Simulation summary

YScPdCu (space group #216) by PBEsol (remark: without LO-TO splitting) => top zone-centre optical mode 203 cm^-1
1T-SnSe2 (space group P-3m1), +2.25% uniaxial strain along [1-100] by r2SCAN+D3(BJ) (remark: without LO-TO splitting) => top zone-centre optical mode 246 cm^-1
ordered Mg₀.₄Cd₀.₆S (space group #166), in the unit cell of Mg₂Pb₃S₅ by PET-OMat-S (machine-learned potential) (remark: without LO-TO splitting) => top zone-centre optical mode 292 cm^-1
NiCo₂Sn₂ (space group #156) by HSE03 (remark: without LO-TO splitting) => top zone-centre optical mode 312 cm^-1
Zn2HgAsI3 (space group Pm) by PET-OMAD-S (machine-learned potential) (remark: without LO-TO splitting) => top zone-centre optical mode 256 cm^-1
B1 AlN by PBEsol (remark: without LO-TO splitting) => top zone-centre optical mode 464 cm^-1 [measured: AlN (F-43m): highest zone-centre phonon 646 cm⁻¹ (film, infrared spectroscopic ellipsometry)]
NaDyS₂ (space group #166), under biaxial strain of +2% in the (11-20) plane by PBEsol (remark: without LO-TO splitting) => top zone-centre optical mode 259 cm^-1
ordered In₀.₇₅Ga₀.₂₅N (space group #121) by PBEsol (remark: without LO-TO splitting) => top zone-centre optical mode 605 cm^-1